Computed values

We ran PET-OMat-S (machine-learned potential) on BiVO4 (space group Cmmm, orthorhombic) and found that its volume is 13.3 Å³/atom. In experiments on BiVO4 (Pbcn), the volume is 13.44 Å³/atom (diffraction).
We ran LDA on Si3CSn2 (space group P3m1, trigonal) (biaxially strained by +1.5% in the (0001) plane) and found that its density of states within about 0.2 eV of the Fermi level is 0.120 states/eV per atom, its energy relative to the unstrained cell is 4.765 meV/atom and its mean in-plane stress, positive in tension is 2.583 GPa.
We ran PBEsol on Co2HgCd (space group Fm-3m, cubic) (remark: not the ground state) and found that its density of states within about 0.2 eV of the Fermi level is 2.094 states/eV per atom, its mean Fermi velocity is 1.359 10⁵ m/s and its largest spin moment on one atom is 1.113 μB.
When Ga3AsSb2 (space group Imm2) is calculated with PBEsol, the elastic Debye temperature is 273.6 K.